Formula & Symmetry & Case & Theory & Remark & Result & experiment \\
\hline
Li2Ca2MgSiN4 & P2_1/m & - & DFT (r2SCAN) & - & volume 11.4 Å³ per atom & - \\
Cd30SnSe21S11 & Cm & - & r²SCAN+rVV10 & - & density 5.33 g/cm³; energy above competing phases 22 meV/atom; cohesive energy 2.84 eV/atom & - \\
AgCuScInO4 & P3m1 & non-spin-polarized & hybrid DFT (HSE06) & - & theoretical least direct gap 2.78 eV; density 5.95 g/cm³ & - \\
MgGa2SnAs4 & I-42m & - & hybrid DFT (HSE06) & - & theoretical band gap 1.17 eV & - \\
CsHfV12Sn7Sb7 & P-6m2 & - & a learned potential, on a structure that the potential relaxed and DFT didn't & - & volume by a learned potential, on a structure that it relaxed and DFT didn't 21.00 Å³ per atom; formation energy by a learned potential, on a structure that it relaxed and DFT didn't -0.291 eV per atom; energy above rivals by a learned potential, on a structure that it relaxed and DFT didn't 9 meV per atom & - \\
MgIn4ON4 & Pmn21 & start: HSE06 & G₀W₀@HSE06 & - & least direct gap by G0W0 from HSE06 1.11 eV; excess of the least direct gap over the band gap by G0W0 from HSE06 0.00 eV & - \\
PbV2O6 & C2/m & - & DFT-PBEsol & - & theoretical band gap 2.10 eV & PbV2O6 (Pnma): band gap 2.6 eV \\
CuTi11O24 & C222 & - & r²SCAN+U & the magnetic order is undecided & largest atomic moment 0.51 μB; magnetisation 0.03 T; lead of parallel spins over the best other order 0.0 meV per magnetic atom & - \\
Cu7Ge & P-6m2 & (0001) surface & the study of adsorption in HSE06+D4 (starting from r²SCAN's structures) & - & adsorption energy of H by HSE06+D4 -0.38 eV; adsorption energy of S by HSE06+D4 -1.36 eV; adsorption energy of H less that of S by HSE06+D4 0.98 eV & - \\
Na4CaSc(PO4)3 & R3c & (11-20) surface plane & DFT (r2SCAN) & - & surface energy 0.68 J/m² & - \\
ScGaTeO6 & P42nm & - & r²SCAN+rVV10 & - & formation energy -2.23 eV per atom & - \\
Be11Al2Si11P24 & C2 & - & LAK & - & volume 17.2 Å³ per atom & - \\
TaNb2AuC2S & P3m1 & - & DFT (r2SCAN) & - & formation energy -0.67 eV per atom & - \\
BiTeSe4 & P2/m & (10-2) surface & optB86b-vdW & - & surface energy 0.35 J/m² & - \\
Ti11IrO24 & C2 & - & r²SCAN+U & - & formation energy -3.07 eV per atom & - \\
Cu16Mg7PdSi8Se24S8 & Cm & - & r²SCANh & - & formation energy -0.69 eV per atom & - \\
Cs2Bi2Ta2WO12 & C2/m & - & r²SCAN+rVV10 & - & formation energy -2.38 eV per atom & - \\
Zr2CBi2 & P6_3/mmc & - & DFT (r2SCAN) & - & volume 23.9 Å³ per atom & - \\
Cs2GeSe3 & C2/m & - & hybrid DFT (HSE06) & - & theoretical least direct gap 2.79 eV & - \\
Li2TiTaAl4 & P4/mmm & - & DFT (r2SCAN) & - & theoretical band gap 0.00 eV & - \\
W10Se19 & Imm2 & - & r²SCAN+rVV10 & - & magnetic moment 0.00 μB per atom & - \\
Bi12O16(AsO4) & I23 & - & r²SCAN+rVV10 & - & magnetic moment 0.00 μB per atom & - \\
Fe2VAl & R3m & - & DFT (r2SCAN) & - & shear modulus 161 GPa; Young's modulus 394 GPa & - \\
Ga2O3 & C2/m & - & r²SCAN+rVV10 & - & volume 10.5 Å³ per atom & - \\